DFT results

WCu (P4/nmm, tetragonal) was studied in DFT-PBEsol, where its density of states N(E) averaged over approximately EF ± 0.2 eV equals 0.535 states/eV per atom and its Fermi velocity averaged over the Fermi surface equals 3.972 10⁵ m/s.

Within DFT-PBEsol, TiTe₂ (Fd3̄m, cubic) is found to have a cell volume per atom of 26 A^3/atom. In experiments on TiTe2 (P-3m1), the volume is 26.76 Å³/atom (diffraction).